Simulation summary

Calculations on B2NP in No. 160 with PBE (remark: doubtful: the result may have an error that comes from the set-up or the analysis) yield a mean distance between the B site and its first-shell neighbors of 1.762 angstrom.

Calculations on GeBi3SbTe7 in No. 156 with LDA yield a reciprocal of the direction-averaged inverse hole effective mass of 0.120 m_e.

With PBEsol, we obtain for CuNbS3 in No. 161 (remark: without LO-TO splitting) a highest phonon wavenumber at q = 0 (without LO–TO splitting) of 439 1/cm.

Calculations on WC-type niobium nitride (at 8 GPa) with PBE yield an average volume per atom of 11 Å3/atom. Experimentally, NbN (P-6m2) at ambient pressure has a volume of 10.44 Å³/atom (diffraction).

Calculations on HZO in No. 115 (at 2 GPa) with PBE (remark: without LO-TO splitting) yield a highest phonon wavenumber at q = 0 (without LO–TO splitting) of 647 1/cm.

With PBE, we obtain for BaNi2Ge2 in No. 139 an average DOS within approximately ±0.2 eV of the Fermi level of 0.629 states/eV per atom.

Calculations on In3GaN4 in Cc with r2SCAN yield a ρ of 6.733 g/cc, an average nearest-neighbour interatomic distance of 2.052 angstrom, an a-axis length of 6.917 angstrom, a unit-cell edge length b of 12.01 angstrom, a length of lattice vector c of 6.560 angstrom and a lattice angle β of the conventional cell of 121.6 deg.

Calculations on Ba2ZrSnO6 in No. 123 (+2.4% biaxial strain in the (001) plane, other dimensions held) with PBEsol (remark: without LO-TO splitting) yield a highest phonon wavenumber at q = 0 (without LO–TO splitting) of 702 1/cm.